CaAg6Ge2 (P4/mmm, no. 123) | r²SCAN+SOC | mean atomic volume 19.1 Å^3/atom
Zn2Hg3S2Te3 (Cm, no. 8) | Stillinger-Weber (force field) | mean atomic volume 27.6 Å^3/atom
Cu2SnSiP4 (I-4, no. 82) | r2SCAN meta-GGA | mean atomic volume 19.3 Å^3/atom
Ti3NiS6 (R-3, no. 148), ε_[1-100] = +1.5%, uniaxial | r2SCAN meta-GGA | mean atomic volume 17.1 Å^3/atom; vs experiment: unstrained Ti3NiS6 (R-3): volume = 16.95 Å³/atom (diffraction)
C8H6S2 (P2_1/c, no. 14), ε_[001] = +0.75%, uniaxial | PET-OMat-S+D3(BJ) (machine-learned potential) | mean atomic volume 11.7 Å^3/atom; vs experiment: unstrained C8H6S2 (P21/c): volume = 11.85 Å³/atom (173 K, diffraction)
alpha-tin(II) oxide, ε_[110] = -2.4%, uniaxial | DFT-LDA | mean atomic volume 16.4 Å^3/atom; vs experiment: unstrained SnO (P4/nmm): volume = 17.48 Å³/atom (diffraction)
Zn6InO8 (Fm-3m) | r2SCAN meta-GGA | mean atomic volume 14.0 Å^3/atom
Y2Co2In (P4/mbm, no. 127) | GGA-PBEsol | mean atomic volume 19.1 Å^3/atom